DFT results

Hf$_{3}$WCo$_{2}$Ge$_{3}$ (No. 38) by HSE12s+SOC → mean atomic volume 16.2 Å³/atom
Ba$_{3}$SrMg$_{2}$Si$_{4}$O$_{14}$ (No. 8), uniaxial [010] strain of +3% by HSE06 → mean atomic volume 15.1 Å³/atom
Cu$_{3}$InSe$_{6}$ (No. 65) by r²SCAN → mean atomic volume 21.6 Å³/atom
CaMgPd$_{2}$Si$_{2}$ (No. 164), uniaxial [11$\bar{2}$0] strain of -0.5% by PET-OMAD-S (machine-learned potential) → mean atomic volume 17.7 Å³/atom
W6Si3C2N (P2), -0.5% biaxial strain in the (001) plane by PBEsol → mean atomic volume 12.7 Å³/atom
Hf$_{3}$Te$_{2}$Se (No. 12) by rev-vdW-DF2 → mean atomic volume 22.9 Å³/atom
SrNiGa$_{6}$ (No. 123) by PBEsol → mean atomic volume 18.0 Å³/atom
In4GaAs4Sb (R3m) by mBEEF → mean atomic volume 28.7 Å³/atom
C6H12AgN2O8 (P-1, #2), +2.4% biaxial strain in the (001) plane by r2SCAN+D3(BJ) → mean atomic volume 9.2 Å³/atom
In$_{3}$Te$_{4}$ (No. 166) by rVV10 → mean atomic volume 32.4 Å³/atom
NaBeAs (No. 194), (10$\bar{1}$0)-plane biaxial strain: -1% by r²SCAN → mean atomic volume 18.3 Å³/atom [expt.: unstrained NaBeAs (P63/mmc): volume 18.85 Å³/atom (diffraction)]
ZnAc$_{2}$O$_{4}$ (No. 139) by HSE06 → mean atomic volume 14.8 Å³/atom
Mn$_{4}$Co$_{3}$Fe (No. 123) by LDA → mean atomic volume 10.6 Å³/atom
monoclinic NbSnTeS2Se (Cm, #8) by r2SCAN+rVV10 → mean atomic volume 26.0 Å³/atom
Y$_{3}$GaSe$_{2}$ (No. 15) by PET-OMat-S (machine-learned potential) → mean atomic volume 24.8 Å³/atom
Ca2HfTiO6 (I4/m) by vdW-DF2 → mean atomic volume 12.8 Å³/atom
AgAl$_{2}$S$_{4}$ (No. 111), (001)-plane biaxial strain: +0.5% by r2SCAN+D3(BJ)-ATM → mean atomic volume 21.8 Å³/atom
AuAlS$_{2}$ (No. 122) by MS0 → mean atomic volume 20.6 Å³/atom
1:2 ordered perovskite barium nickel niobate, uniaxial [11$\bar{2}$0] strain of -0.75% by CHGNet 0.3.0 (machine-learned potential) → mean atomic volume 14.1 Å³/atom
Ti$_{6}$Sb$_{2}$O (No. 12) by SevenNet-0 (machine-learned potential) → mean atomic volume 16.8 Å³/atom
W4S4Te3Se (Cm), -1.6% uniaxial strain along [010] by rev-vdW-DF2 → mean atomic volume 20.7 Å³/atom
Rh$_{2}$RuAl$_{4}$ (No. 160) by PBEsol → mean atomic volume 14.3 Å³/atom
CS$_{2}$ (carbon bisulfide) (No. 62) by HSE06+D3 → mean atomic volume 29.8 Å³/atom
Rb2AgRhCl6 (Fm-3m) by PBEsol → mean atomic volume 24.4 Å³/atom